[PET-OMat-S (machine-learned potential)] Ag₂SrSi₂ (I4/mmm, tetragonal): formation energy = -0.3 eV per atom
[GGA-PBE] NbInBa₂O₆ (P4/mmm, tetragonal), biaxially strained by +0.5% in the (001) plane: energy relative to the unstrained cell = 0.515 meV/atom, mean in-plane stress, positive in tension = 1.419 GPa
[PET-OMat-S (machine-learned potential)] HfTi2VO8 (P-4m2), +3.6% biaxial strain in the (001) plane, other dimensions held: energy relative to the unstrained cell = 37.03 meV/atom, mean in-plane stress, positive in tension = 11.77 GPa
[PBE+rVV10L] Al2B4N3P3 (P3m1) (remark: doubtful: it includes the strain energy of another functional's geometry): formation energy = 0.0 eV per atom
[r²SCAN] Hf₅SiN₈ (F4̄3m, cubic): volume = 12 Å³ per atom
[GGA-PBEsol] MnCdTe₂ (Pmmm, orthorhombic), [010]–[100] shear strain: +2.4%: largest spin moment on one atom = 3.993 μB, energy relative to the unstrained cell = 1.874 meV/atom, shear stress = 1.013 GPa
[GGA-PBEsol] PdPtSi (I4̄m2, tetragonal): bulk modulus = 207 GPa
[GGA-PBEsol] Ti₃Sr₄O₁₀ (I4/mmm, tetragonal), +0.8% uniaxial deformation along [100]: volume = 13 Å³ per atom
[GGA-PBEsol] Cu: volume = 11 Å³ per atom; vs experiment: volume 11.79 Å³/atom (293 K, diffraction)
[BLYP] Ni₃Pd₃Na₂Ge₄ (P6/mmm, hexagonal), +1% uniaxial deformation along [0001]: density of states within about 0.4 eV of the Fermi level = 0.393 states/eV per atom
[GGA-PBE] InAlBiScO₆ (R3, rhombohedral): hole mass (harmonic mean over directions) = 2.540 m_e
[r²SCAN] NbAlSr₂O₆ (P4/mmm, tetragonal), +1.5% uniaxial deformation along [100]: volume = 12 Å³ per atom
[SCAN] Cu2CaO2 (I41/amd) (remark: doubtful: it includes the strain energy of another functional's geometry): formation energy = -1.6 eV per atom
[GGA-PBE] TaW2 (Fmmm), -0.75% biaxial strain in the (001) plane: longest distance from Ta to its first shell of neighbours = 2.817 Å, strain normal to the (001) plane = 0.708 %
[r²SCAN] NbZr₄HfN₆ (Cm, monoclinic), biaxially strained by -3% in the (001) plane: longest distance from Nb to its first shell of neighbours = 2.352 Å, strain normal to the (001) plane = 2.110 %
[r²SCAN] Pd₆GeSi₂ (P6̄2m, hexagonal), +1.5% strain along the [112̄0] axis, no transverse cell relaxation: calculated band gap = 0.0 eV
[PET-MAD-S 1.6+D3(BJ) (machine-learned potential)] tetragonal HfSrO₃: volume = 14 Å³ per atom
[r²SCAN] Sr₂KAsCl₂ (P6̄m2, hexagonal): volume = 32 Å³ per atom
[r²SCAN] InCuSe₂ (P4̄m2, tetragonal), +2% equibiaxial strain in (001), other strain components zero: mean distance to the nearest neighbour = 2.509 Å, shortest distance from Se to its first shell of neighbours = 2.462 Å, longest distance from Se to its first shell of neighbours = 2.650 Å
[GGA-PBE] AlTi₆SiC₄ (P6̄m2, hexagonal): volume = 12 Å³ per atom
[r²SCAN] HgPbS₂ (R3̄m, rhombohedral), under 4 GPa pressure: calculated band gap = 0.2 eV
[GGA-PBEsol] ZnAu₂ (Fd3̄m, cubic), fixed Au₂Pb cell: mean distance to the nearest neighbour = 2.982 Å, mean distance from the Zn site to its 16 nearest neighbours = 3.343 Å
[PBE+U] VLi₅Si₂O₈ (C2, monoclinic): largest spin moment on one atom = 1.880 μB
[r²SCAN] Sc₂LuLaO₆ (P3̄m1, trigonal), biaxially strained by +0.5% in the (0001) plane: lattice constant a = 3.658 Å, lattice constant c = 12.26 Å, density = 5.842 g/cm³, mean distance to the nearest neighbour = 2.114 Å, shortest distance from Sc to its first shell of neighbours = 2.024 Å, longest distance from Sc to its first shell of neighbours = 2.112 Å